As measured, WPbO4 (I41/a) has a = 5.456, c = 12.02 Å (tetragonal). Within r2SCANh, scheelite-type WPbO4 is found to have an a-axis length of 5.476 Å and a lattice constant c of 12.008 Å.
Experimentally, Cu3Ba2O4Cl2 (I4/mmm) has a = 5.514, c = 13.824 Å (polycrystal, 298 K, XRD Rietveld refinement). Cu3Ba2O4Cl2 in No. 139 was studied in r2SCAN meta-GGA, where its a-axis length equals 5.495 Å and its lattice constant c equals 14.151 Å.
When Na3Si17 (Fd-3m) is measured, a = 14.717 Å (single crystal, X-ray diffraction from). Within DFT-LDA, type-II clathrate Na3Si17 is found to have an a-axis length of 14.592 Å.
In experiments on GdAg2 (I4/mmm), a = 3.726 Å (C11 type). Within r2SCAN meta-GGA, GdAg2 in I4/mmm is found to have an a-axis length of 3.747 Å and a lattice constant c of 9.299 Å.
Experiment gives EuCd2P2 (P-3m1) a = 4.325, c = 7.177 Å (trigonal CaAl2Si2-type, 298 K, XRD). Within optB86b-vdW, EuCd2P2 in P-3m1 is found to have an a-axis length of 4.325 Å and a lattice constant c of 6.982 Å.
In the lab, Zr2Ni (I4/mcm) shows a = 6.483, c = 5.267 Å (CuAl2 (C16) type, 298 K). C16 Zr2Ni in I4/mcm was studied in revPBE, where its a-axis length equals 6.537 Å and its lattice constant c equals 5.276 Å.
Measurements on WAg2O4 (Fd-3m) find a = 9.35 Å (powder). gamma-WAg2O4 was studied in revPBE, where its a-axis length equals 9.631 Å.
In the lab, MnBr2 (P-3m1) shows a = 3.868 Å (CdI2 type). MnBr2 in No. 164 was studied in MS2, where its a-axis length equals 3.843 Å and its lattice constant c equals 6.667 Å.
As measured, Hf3Ge2 (P4/mbm) has a = 7.06, c = 3.72 Å (U3Si2 type). Within DFT-LDA, Hf3Ge2 in No. 127 is found to have an a-axis length of 7.020 Å and a lattice constant c of 3.613 Å.
In the lab, WBi2O6 (Pca21) shows a = 5.441, b = 16.44, c = 5.47 Å (298 K, powder XRD, on the paper's own axes). russellite WBi2O6 was studied in r2SCAN+D3, where its a-axis length equals 5.441 Å, its b lattice parameter equals 16.446 Å and its lattice constant c equals 5.446 Å.
When RhSe2 (Pa-3) is measured, a = 5.964 Å (C2). Within HSE06 hybrid DFT, pyrite-type RhSe2 in No. 205 is found to have an a-axis length of 6.027 Å.
Experimentally, In3Gd (Pm-3m) has a = 4.606 Å (powder, 297 K, X-ray diffraction). Within revPBE+D3, In3Gd in No. 221 is found to have an a-axis length of 4.576 Å.